Computed values

Within MACE-MPA-0 (machine-learned potential), SrIn2As2 [P63/mmc] (-3.6% uniaxial strain along [11-20]) is found to have an E(ε) − E(0) of 8.050 meV per atom and a longitudinal stress in uniaxial tension (+) or compression (−) of -2.458 GPa.

Within PET-OMat-S (machine-learned potential), LiBiTiSnO6 [No. 146] (under uniaxial strain of +2.25% in the [11-20] direction) is found to have an average volume per atom of 12.6 A^3/atom.

Within PBE, NbSi4C5 [No. 119] (under uniaxial strain of +0.5% in the [001] direction) is found to have an avg. transverse strain εT of -0.150 %.

Within PBEsol, RhAl3 [No. 221] (under uniaxial strain of +1% in the [111] direction) is found to have a lattice parameter along the a axis of 3.856 Å, a crystallographic density Dx of 5.325 g/cc, a mean NN distance of 2.715 Å, a minimum first-shell distance around Rh of 2.715 Å, a longest center-to-vertex distance in the Rh coordination polyhedron of 2.739 Å and an avg. transverse strain εT of -0.331 %.

A 2D sheet of SrZrTe6 was studied in PBE, where its near-Fermi-level density of states (DOS, window half-width ≈ 0.2 eV) equals 0.384 states/eV per atom.

Within MACE-MPA-0+D3(BJ) (machine-learned potential), cubic BaSnO3 (starting from the Pm-3m structure) is found to have a formation energy from the elements of -2.46 eV/atom.

Within PBE, GaAl3O6 [No. 146] is found to have a computed bandgap energy of 4.87 eV. Experiment gives GaAl3O6 (alloy, R-3c) a band gap of 7.88 eV (film, XPS energy-loss onset).

TaRhRu2 [No. 123] was studied in PBEsol, where its crystallographic density Dx equals 14.13 g/cc, its mean NN distance equals 2.714 Å, its lattice parameter along the a axis equals 3.839 Å, its lattice parameter c equals 3.877 Å and its average Ru-site bond length (12 nearest neighbors) equals 2.723 Å.